Benchmark for delafossite NdCuO2

### Volume
| source | value | notes |
|---|---|---|
| optB86b-vdW | 17.22 Å³/atom | calculated |
| PBE | 17.2 Å³/atom | calculated |
| MACE-MPA-0 (machine-learned potential) | 17.55 Å³/atom | calculated |
| r2SCAN | 17.23 Å³/atom | calculated |
| experiment | 16.99 Å³/atom | diffraction |

### Lattice constant a
| source | value | notes |
|---|---|---|
| PBE | 3.737 Å | calculated |
| experiment | 3.71 Å | diffraction |
| experiment | 3.712 Å | powder XRD |

### Lattice constant c
| source | value | notes |
|---|---|---|
| PBE | 17.07 Å | calculated |
| experiment | 17.085 Å | delafossite |
| experiment | 17.1 Å | diffraction |